Computed values

Formula; Space group; System; Theory; Remark; Result; expt.
Mg1 Sb2; Cmce; -; SevenNet-l3i5 (machine-learned potential); -; heat of formation -0.10 eV atom⁻¹; -
Ag2 Bi2 Cu1 Fr3; C2/m; -; PET-MAD-S 1.6 (machine-learned potential); -; heat of formation -0.22 eV atom⁻¹; -
Ag2 Hf1 Se3; C2/m; -; DFT (PBEsol); -; calculated E_g^dir 0.647 eV; -
hexagonal Mn3Sn; P63/mmc; at 2 GPa; EV93; -; net magnetization 2.47 Bohr magnetons per atom; -
Mo1 Zn12; Im-3; -; r2SCAN+rVV10; -; calculated VBM–CBM gap 0.00 eV; -
C1 Si1; P-4m2; -; MS2; -; average volume per atom 10.5 A^3/atom; C1 Si1 (R3m): volume = 10.35 Å³/atom (diffraction)
Li2 O4 Rb2 Rh1; C2/m; -; DFT (PBEsol); -; maximum site-projected spin moment 0.584 μ_B; -
Co1 Ir8; I4/mmm; -; GFN1-xTB (tight binding); -; wavenumber of the lowest-lying optical phonon at the Brillouin zone centre (negative if imaginary) 50.03 1/cm; -
Fe1 Nb2 Se6; C2/m; -; rVV10; -; net magnetization 0.24 Bohr magnetons per atom; -
Al5 Ir1 Pd1 Sr1; Imm2; -; PET-OMat-S (machine-learned potential); -; "isotropic shear modulus μ (Hill approximation) 38.04 GPa; VRH Young's modulus 97.68 GPa; Poisson's ratio (Voigt–Reuss–Hill average) 0.284; polycrystalline longitudinal sound velocity 4.727 km/s; aggregate shear-wave velocity V_S 2.597 km/s; Debye temperature from elastic wave velocities 322.0 K"; -
Ga4Te2SeS; Pm; -; rev-vdW-DF2; -; average volume per atom 27.2 A^3/atom; -
Mo2 O8 W1; C2/m; -; MACE-MPA-0 (machine-learned potential); without LO-TO splitting; ω_max(Γ) 962 1/cm; -
ordered Mg0.6Zn0.4S0.2Te0.8; R3m; -; PET-OMAD-S (machine-learned potential); -; K_0 41 GPa; -
C1 N1 Nb1 Zr1; Pmma; -; AM05; -; "optical reflectance for 589 nm light 36.74 %; real part of the complex refractive index at 589 nm 2.463; imaginary part of the refractive index at 589 nm 1.892; real part of the complex refractive index at 193 nm 2.126; imaginary part of the refractive index at 193 nm 2.263"; -
Co4 Sb1 Sc5; P4/mmm; -; DFT (PBEsol); -; net magnetization 0.04 Bohr magnetons per atom; -
Cu2 O3 S1; P2_1/c; biaxial ε_∥ = -0.8%, (010) plane; DFT (r2SCAN); -; CBM effective mass 1.89 m0; -